Computed values

We ran PET-MAD-S 1.6 (machine-learned potential) on Ti₃IrAgIn₃ in P6̄ and found that its arithmetic mean of the Voigt and Reuss shear moduli is 52.00 GPa, its Hill-averaged Young's modulus is 135.8 GPa, its c11 is 182.5 GPa, its c12 is 72.09 GPa, its c13 is 97.57 GPa and its c33 is 152.1 GPa.

We ran LC-ωPBE on defect stannite ZnGa₂Se₄ in I4̄2m and found that its computed energy band gap is 6.62 eV. In experiments on ZnGa2Se4 (I-42m), the band gap is 2.32 eV (defective stannite, single crystal, 298 K, optical absorption).

When KLaTi₂O₆ in C2/m is calculated with PBEsol+U (remark: doubtful), the m_h* (harmonic average over directions) is 1.481 mₑ.

We ran GGA-PBEsol on SnGeO4 in P21/c and found that its computed energy band gap is 0.96 eV.

When MgTe in P3m1 is calculated with WC, the computed energy band gap is 2.33 eV. In experiments on MgTe (phase not stated), the band gap is 3.5 eV (approximate value).

We ran LDA (VWN) on MnAlSn in I4mm (remark: doubtful: the gap is so narrow that the bands may be inverted) and found that its m_h* (harmonic average over directions) is 1.655 mₑ.

We ran LDA on AgGaSn2 in P4/mmm and found that its DOS within ~0.2 eV of E_F is 0.383 states/eV per atom and its Fermi velocity averaged over the Fermi surface is 9.320 10⁵ m/s.

When In₃AlAsSb₃ in R3m is calculated with TASK (remark: doubtful: the gap is so narrow that the bands may be inverted), the electron effective mass m* is 0.04 mₑ.

When Ba4Pd4Te3Se in Imm2 (+3% biaxial strain in the (010) plane, other dimensions held) is calculated with GGA-PBEsol, the lowest optical phonon frequency at Γ (imaginary shown as negative) is 39.78 1/cm.

We ran GGA-PBEsol on InGa₃AsSb₃ in Cm and found that its heat of formation is 0.01 eV per atom.

When SrZn₅ in F4̄3m is calculated with HSE (remark: doubtful: it includes the strain energy of another functional's geometry), the heat of formation is -0.01 eV per atom.

When Nb3CrC4 in Pm-3m is calculated with HSE, the lowest optical phonon frequency at Γ (imaginary shown as negative) is 204.6 1/cm.

We ran PET-OMAD-S (machine-learned potential) on TaTiSi₂C₄ in P3m1 and found that its c44 is 48.13 GPa, its Poisson's ratio from the Hill-averaged bulk and shear moduli is 0.317, its longitudinal acoustic velocity (polycrystalline average) is 7.206 km s⁻¹, its aggregate shear-wave velocity V_S is 3.732 km s⁻¹ and its θ_D from elastic constants is 543.9 K.

We ran GGA-PBEsol on LaCuP in P6₃/mmc (same cell size and shape as LaRhP) (remark: doubtful: the average over energy may be far from the value at the Fermi level itself, and can even change the other way) and found that its DOS within ~0.2 eV of E_F is 0.829 states/eV per atom.

When PbLaS₂F in P4/nmm (same cell size and shape as BaLaS₂F) is calculated with HSE, the computed minimum direct energy gap is 1.563 eV.

We ran r²SCAN on RbK₂P in Fm3̄m and found that its electron effective mass m* is 0.19 mₑ.

When IrPt in P4/nmm (same cell size and shape as FePt) is calculated with GGA-PBEsol, the lowest optical phonon frequency at Γ (imaginary shown as negative) is 116.8 1/cm.

We ran HSE on alpha-CaH₂ and found that its computed energy band gap is 4.12 eV.

When Y2H2SeS3 in Pm is calculated with HSE06+D3(BJ), the computed energy band gap is 2.78 eV.

When CdGeAsSb in Cc ((100)-plane biaxial strain: -1%) is calculated with GGA-PBEsol, the strain energy is 1.810 meV atom⁻¹ and the average in-plane stress (tensile positive) is -1.052 GPa.

We ran HSE06+D3(BJ) on HfZrTiS6 in P312 (on the lattice of HfZrTiSe6) (remark: without LO-TO splitting) and found that its maximum zone-center phonon frequency (no LO-TO splitting) is 336 1/cm.

We ran GGA-PBEsol on Sr₂CuO₂F₂ in I4/mmm (remark: without LO-TO splitting) and found that its maximum zone-center phonon frequency (no LO-TO splitting) is 475 1/cm.

When Nb2SiP in P4mm is calculated with HSE (remark: without LO-TO splitting), the maximum zone-center phonon frequency (no LO-TO splitting) is 375 1/cm.

When YZrSnC in P3̄m1 is calculated with r2SCAN+SOC, the mean atomic volume is 20.1 Å^3/atom.

We ran r2SCAN+rVV10 on NbNiRhAl₃ in I4/mmm and found that its mean atomic volume is 13.8 Å^3/atom.

When Mg4BiSbAs2O12 in Amm2 is calculated with GGA-PBEsol, the m_h* (harmonic average over directions) is 3.003 mₑ and the max. Γ phonon freq. (computed cell) is 928.5 1/cm.

We ran GGA-PBEsol on Ni₃In₂Bi in P6̄m2 and found that its compression modulus is 114 GPa.

When Ga4AlSb5 in I-4 is calculated with HSE, the mean atomic volume is 29.0 Å^3/atom.

When Y₃AlN₄ in R3m (same cell size and shape as In₃AlN₄) is calculated with r2SCAN+D3(BJ), the computed minimum direct energy gap is 2.760 eV.

We ran r²SCAN on anti-NiAs-type NbN ((112̄0)-plane biaxial strain: +0.5%) and found that its strain component in the direction normal to (112̄0) is -0.311 %.

When Zr₂AsPTeSe in Cm is calculated with rev-vdW-DF2, the mean atomic volume is 21.5 Å^3/atom.

When In₂Sb₂TeS₃Se₂ in Pm is calculated with SCAN+rVV10, the electron effective mass m* is 0.20 mₑ.